First-principles data

## Al2Si2O7 (P21/c)
r2SCAN results
atomic volume: 10.4 Å³/atom

## α-Bi₂SeO₅
rVV10 results
atomic volume: 16.4 Å³/atom
experimental value: volume 15.91 Å³/atom (293 K, diffraction)